rhenium nitride tetrachloride (I4) was studied in DFT (LDA), where its volume per atom equals 20 Å³/atom.
Within DFT-HSE06, Rb2AgIrCl6 (I4/m) is found to have a volume per atom of 26 Å³/atom.
ordered Ba0.8Sr0.2Te (R-3m) (+2.4% uniaxial strain along [0001]) was studied in DFT-HSE06, where its volume per atom equals 43 Å³/atom.
NaN3 (R-3m) (started as R3m) was studied in DFT-HSE06, where its volume per atom equals 15 Å³/atom.
Zr2S (P-3m1) was studied in optB88-vdW, where its volume per atom equals 20 Å³/atom.
InGaAlBSb4 (I-4) was studied in rev-vdW-DF2, where its volume per atom equals 28 Å³/atom.
CdZn2Se3 (P3m1) was studied in DFT (LDA), where its volume per atom equals 24 Å³/atom.
Within DFT-r2SCAN, AlWO4 (Cmmm) is found to have a volume per atom of 10 Å³/atom. Experiment gives AlWO4 (C2/m) a volume of 9.78 Å³/atom (diffraction).
Within vdW-DF-cx, Sc2InY2N5 (C2/m) is found to have a volume per atom of 13 Å³/atom.
ordered Zr1.5Ti0.5BiAs (P3m1) was studied in PET-OMat-S (machine-learned potential), where its volume per atom equals 23 Å³/atom.
Within DFT-r2SCAN, Ta2Nb2AsN3 (Pmm2) is found to have a volume per atom of 12 Å³/atom.
Within DFT-r2SCAN, SnCoGe (F-43m) is found to have a volume per atom of 17 Å³/atom.
Within PET-OMat-S (machine-learned potential), TlGeSbBr6 (P312) is found to have a volume per atom of 38 Å³/atom.
Within DFT-r2SCAN, Y4CNO2 (I4/mmm) is found to have a volume per atom of 15 Å³/atom.
Pd6AgAu3Sb2 (Cm) was studied in MS-PBEl (remark: doubtful: it relaxed to a cell whose proportions differ from the given one's by over 8%), where its volume per atom equals 17 Å³/atom.
Sc2Ni3Rh3B4 (Cmmm) was studied in DFT-r2SCAN, where its volume per atom equals 12 Å³/atom.